{"compound": "K2PdBr4 (potassium palladium bromide)", "space_group": "P4/mmm, no. 123", "method": "r2SCAN+rVV10", "calculated band gap [eV]": 1.34, "experiment": "optical gap = 1.82 eV (single crystal, 8 K, optical absorption)"}
{"compound": "intermetallic RhCu3", "space_group": "I4/mmm, no. 139", "method": "r2SCAN", "calculated band gap [eV]": 0.00}
{"compound": "1T-HfSe2", "method": "evGW0", "calculated band gap [eV]": 1.59, "experiment": "band gap = 1.1 eV"}
{"compound": "Na2Zn2S3 (sodium zinc sulfide)", "space_group": "C2/c, no. 15", "method": "HSE06", "calculated band gap [eV]": 3.40, "experiment": "band gap = 3.6 eV (powder, diffuse reflectance)"}